Cs2GeF6 (Fm-3m): calculated and measured properties

Density: calculated: r²SCAN+rVV10 4.33 g/cm³; PBEsol 4.197 g/cm³; PBE 3.879 g/cm³; r2SCAN 4.15 g/cm³; HSE06 3.95 g/cm³; PBE0 3.96 g/cm³ | experiment: 4.1 g/cm³ (I1_1)
Lattice constant a: calculated: PBE 9.179 Å; PBEsol 8.926 Å; r2SCAN 8.958 Å | experiment: 9.01 Å (K2PtCl6 type (J1_1))
Volume: calculated: PBE+D3(BJ) 20.83 Å³/atom; PBE0 21.08 Å³/atom; LDA 17.96 Å³/atom; HSE06 21.13 Å³/atom; SevenNet-l3i5 (machine-learned potential) 21.52 Å³/atom; PBEsol 19.86 Å³/atom; r2SCAN 20.09 Å³/atom; PBE 21.48 Å³/atom; PET-MAD-S 1.6+D3(BJ) (machine-learned potential) 19.66 Å³/atom; r²SCAN+D3(BJ) 19.74 Å³/atom; r²SCAN+rVV10 19.3 Å³/atom; PBE+D3 20.48 Å³/atom; SevenNet-0 (machine-learned potential) 21.62 Å³/atom; PET-MAD-S 1.6 (machine-learned potential) 20.09 Å³/atom | experiment: 20.18 Å³/atom (diffraction)
Highest zone-center phonon (calculated without LO-TO splitting): calculated: PBE 550.1 cm⁻¹; r2SCAN 598 cm⁻¹; HSE06 604 cm⁻¹; PET-MAD-S 1.6+D3(BJ) (machine-learned potential) 585.8 cm⁻¹; PBEsol 570.6 cm⁻¹ | experiment: 614 cm⁻¹ (powder, Raman)